| Compound | Space group | Functional | Volume per atom [Å³/atom] | measured |
|---|---|---|---|---|
| InGa5Al3Sb3As6 | P31m | PBEsol | 25.2 | - |
| willemite-II Si3N4 | I-43d | r2SCAN | 9.6 | Si3N4 (P63/m): volume = 10.40 Å³/atom (295 K, diffraction) |
| NiAs-type NiSe | - | r2SCAN | 15.2 | volume = 15.55 Å³/atom (diffraction) |
| zinc-blende CdS | F-43m | r2SCAN+D3(BJ) | 25.0 | volume = 24.81 Å³/atom (diffraction) |
| K3ZnHg2Sb3 | R32 | PET-OMat-S (machine-learned potential) | 35.4 | - |
| ordered In0.5Ga0.25Al0.25As0.75P0.25 | Pmm2 | PBE | 25.7 | - |
| In3SbAs2 | Cmc21 | r2SCAN | 30.6 | - |
| Al3Ga3As4Sb2 | Cm | r2SCAN | 24.8 | - |